Calculated properties

formula, symmetry, case, method, result, observed
Ni₆In₂N, Fm3̄m, "Sn atom occupying an In lattice site, substitution level 1/8", GGA-PBEsol, electronic density of states near the Fermi level (within about 0.4 eV) 0.623 states/eV per atom, -
ordered Mg₀.₇₅Zn₀.₂₅O, Imm2, "Hg atom occupying a Zn lattice site, substitution level 1/8", DD-r2SCANH, computed widest gap in the density of states around EF 5.136 eV; computed energy gap between occupied and unoccupied states 5.136 eV, -
VCoNi₂Si₅(010), Imm2, 5.7 Å thick layer, HSE, electronic density of states near the Fermi level (within about 0.2 eV) 0.324 states/eV per atom, -
Ba₃In₂O₆, I4/mmm, "Tl atom occupying an In lattice site, substitution level 1/6", HSE, computed widest gap in the density of states around EF 1.568 eV; computed energy gap between occupied and unoccupied states 1.568 eV, "undoped Ba3In2O6 (tetragonal, I4/mmm): band gap = 2.8 eV (powder)"